According to GGA-PBE, BF₄I₂Na₃ [I4̄2m] has a magnetic moment of 0.00 μB per atom. According to r2SCAN+D4, BrCuHgSe [Pmma] has a volume of 25.6 Å³/atom. Measurements on it find a volume of 25.45 Å³/atom (diffraction). According to r²SCAN, CuMnF4 [P-1] has a ΔE_f of -2.36 eV/atom. According to r²SCAN, Li2NiGa4 [P4/mmm] (element: Li) has a V_avg for Li intercalation of 0.51 V. At the r²SCAN level, Gd₂Os₉Ta₉ [I4/m] shows a maximum local magnetic moment of 7.04 Bohr magnetons, a magnetization of 0.47 T, a magnitude of the spin polarisation P at the Fermi energy of 16 % and an energy by which FM order is favored over the best competing order of 1 meV per magnetic atom. At the vdW-DF3-opt2 level, F₂Mg₅O₄ [P3̄m1] shows a magnetic moment of 0.00 μB per atom. At the HSE06 level, LiLuO₂ [I4₁/amd] shows a ΔE_f of -3.02 eV/atom. At the r²SCAN level, LuMnRh₂ [Fm3̄m] shows a magnetic moment of 1.15 μB per atom. According to r2SCAN+rVV10, BeGeAs2 [I-42d] has a magnetic moment of 0.00 μB per atom. At the r²SCAN level, MgO₄Os [I4₁md] shows a mass density of 7.19 g/cm^3, a cohesive energy of 5.24 eV/atom and a density of states at the Fermi energy of 0.259 per eV per atom. At the r2SCAN+rVV10 level, MnO₄Sb [I4₁md] shows an energy by which FM order is favored over the best competing order of 24.5 meV per magnetic atom. At the r2SCAN+rVV10 level, H₆LaTh₂ [P3̄m1] shows a mass density of 8.04 g/cm^3, a cohesive energy of 4.11 eV/atom and a density of states at the Fermi energy of 0.187 per eV per atom. At the r2SCAN+rVV10 level, tetragonal SeTl [I4/mcm] shows a ΔE_f of -0.37 eV/atom. In experiments on it, the formation enthalpy is -14.65 kcal/mol (298 K). According to r2SCAN+rVV10, Tl4(CO3)ICl [Pmm2] has a magnetic moment of 0.00 μB per atom. At the r²SCAN level, Ba₄CoOS₄ [P4/nmm] shows a mass density of 4.54 g/cm^3, an energy relative to competing phases of 111 meV/atom and a cohesive energy of 4.83 eV/atom. According to r2SCAN+rVV10, Bi₂Cl₉Rb₃ [P321] has a volume of 32.1 Å³/atom.